Simulation summary

With GGA-PBEsol, we obtain for Ti<sub>4</sub>PdHg (No. 123) (on the lattice of Zr4PdHg) (remark: without LO-TO splitting) a highest zone-center phonon of 224 cm⁻¹.
With r2SCAN meta-GGA, we obtain for InGa2AlO6 (R-3) (remark: without LO-TO splitting) a highest zone-center phonon of 701 cm⁻¹.
With r2SCAN meta-GGA, we obtain for Pt<sub>4</sub>Zn<sub>3</sub>Al (No. 139) (remark: without LO-TO splitting) a highest zone-center phonon of 305 cm⁻¹.
Calculations on lanthanum vanadate (No. 88) (started as C2/c) with r2SCAN meta-GGA (remark: without LO-TO splitting) yield a highest zone-center phonon of 849 cm⁻¹. Measurements on LaVO4 (monazite, P21/c) find a highest zone-centre phonon of 881 cm⁻¹ (infrared).
With r2SCAN+D3(BJ), we obtain for Sn3S2Se4 (P3m1) (remark: without LO-TO splitting) a highest zone-center phonon of 325 cm⁻¹.
With r2SCAN meta-GGA, we obtain for CaRu<sub>2</sub>GeAs (No. 107) (+1% biaxial strain in the (100) plane) (remark: without LO-TO splitting) a highest zone-center phonon of 282 cm⁻¹.
Calculations on wolframite-type gallium tantalate (No. 13) (+2.4% biaxial strain in the (001) plane, other dimensions held) with B3LYP (remark: without LO-TO splitting) yield a highest zone-center phonon of 783 cm⁻¹.
With GGA-PBEsol, we obtain for CdHg<sub>3</sub>ZnS<sub>5</sub> (No. 160) (remark: without LO-TO splitting) a highest zone-center phonon of 318 cm⁻¹.
Calculations on Mg<sub>2</sub>LaTaO<sub>6</sub> (No. 148) with SevenNet-0 (machine-learned potential) (remark: without LO-TO splitting) yield a highest zone-center phonon of 734 cm⁻¹.
Calculations on chalcopyrite magnesium germanium phosphide (+2.25% shear strain between [100] and [001]) with GGA-PBEsol (remark: without LO-TO splitting) yield a highest zone-center phonon of 381 cm⁻¹.
With rVV10, we obtain for Ti<sub>4</sub>S<sub>5</sub>Te<sub>3</sub> (No. 156) (-1.2% uniaxial strain along [11-20]) (remark: without LO-TO splitting) a highest zone-center phonon of 348 cm⁻¹.
Calculations on CaPtBr<sub>6</sub> (No. 148) with r2SCAN meta-GGA (remark: without LO-TO splitting) yield a highest zone-center phonon of 219 cm⁻¹.
Calculations on 3R-molybdenum disulphide (No. 160) (+2% uniaxial strain along [1-100], other dimensions held) with PET-MAD-S 1.6+D3(BJ) (machine-learned potential) (remark: without LO-TO splitting) yield a highest zone-center phonon of 434 cm⁻¹. Experimentally, unstrained MoS2 (P63/mmc) has a highest zone-centre phonon of 470 cm⁻¹ (300 K, infrared reflectivity).
Calculations on NbIr (No. 123) (-0.8% biaxial strain in the (110) plane) with N12 (remark: without LO-TO splitting) yield a highest zone-center phonon of 205 cm⁻¹.
Calculations on Pt<sub>2</sub>AuHg<sub>3</sub> (No. 123) (at 3 GPa) with GGA-PBEsol (remark: without LO-TO splitting) yield a highest zone-center phonon of 153 cm⁻¹.
Calculations on Ni<sub>8</sub>Sn (No. 139) (+1.5% biaxial strain in the (001) plane) with GGA-PBEsol (remark: without LO-TO splitting) yield a highest zone-center phonon of 271 cm⁻¹.